Simulation summary

Crystal & Symmetry & Case & Functional & Remark & ω_max(Γ) [cm⁻¹] & expt. \\
\hline
Bi₂SnO₅ & #36 & - & PET-OMat-S (machine-learned potential) & without LO-TO splitting & 685 & - \\
D03 Ta₃W & #225 & - & PET-OMat-S (machine-learned potential) & without LO-TO splitting & 174 & - \\
Cs2NaInBr6 & Fm-3m & - & r2SCAN+D3(BJ)-ATM & without LO-TO splitting & 185 & - \\
ordered Sn₀.₅Ge₁.₅C & #156 & 5 GPa & r2SCAN & without LO-TO splitting & 684 & - \\
CdS (cadmium sulphide) & #160 & biaxially strained by +2.25% in the (0001) plane, cell otherwise fixed & HSE06 & without LO-TO splitting & 281 & CdS (F-43m): highest zone-centre phonon = 246 cm⁻¹ (film, 4.1 nm, 100 K, in situ resonant Raman) \\
Ba₅In & #123 & ε_biax = -1.2% in the (100) plane & HSE12 & without LO-TO splitting & 82 & - \\
Ta₅Fe & #123 & ε_biax = +2.4% in the (100) plane & PBEsol & without LO-TO splitting & 220 & - \\
CdAg5 & F-43m & - & MACE-MPA-0 (machine-learned potential) & without LO-TO splitting & 236 & - \\
Cu₂GaSbSe₄ & #121 & - & PBEsol & without LO-TO splitting & 232 & - \\
In4N2PSb & P3m1 & -1% biaxial strain in the (0001) plane & GAM & without LO-TO splitting & 467 & - \\
SrMgC₂O₆ & #148 & - & PBEsol & without LO-TO splitting & 1437 & - \\
Mg₂ZnO₃ & #139 & uniaxially strained by -1.2% along [110] & PBEsol & without LO-TO splitting & 556 & - \\
CdY₂Ag & #123 & biaxially strained by +2.4% in the (001) plane, cell otherwise fixed & HISS & without LO-TO splitting & 146 & - \\
Ag₂PtF₆ & #148 & shear strain of +0.75% between the [11̄00] and [0001] directions & PBEsol & without LO-TO splitting & 555 & - \\
Zn₃SSe₂ & #119 & - & LDA & without LO-TO splitting & 308 & - \\
La2OsPd & Amm2 & - & PBEsol & doubtful: two programs disagree under PBEsol; without LO-TO splitting & 139 & - \\
NbPd₄ & #87 & - & PET-OMat-S (machine-learned potential) & without LO-TO splitting & 191 & - \\
ordered Hf₀.₅Ti₀.₅V₂ & #216 & - & r2SCAN & without LO-TO splitting & 274 & - \\
CoNi2Ga & P4/mmm & - & HSE06 & doubtful; without LO-TO splitting & 274 & - \\
TiMnRhPb & #216 & - & HSE06 & without LO-TO splitting & 240 & - \\
NbWRhCu & #25 & - & PBEsol & without LO-TO splitting & 241 & - \\
BaRhCl₆ & #166 & - & PBEsol & without LO-TO splitting & 342 & - \\
Mn2SnS4 & Cmmm & +1.5% shear strain between [010] and [100] & PBEsol & without LO-TO splitting & 303 & - \\
hexagonal Sb2Te & P-3m1 & -0.8% uniaxial strain along [1-100] & rVV10 & without LO-TO splitting & 163 & Sb2Te (P-3m1): highest zone-centre phonon = 162 cm⁻¹ (film, Raman at room temperature) \\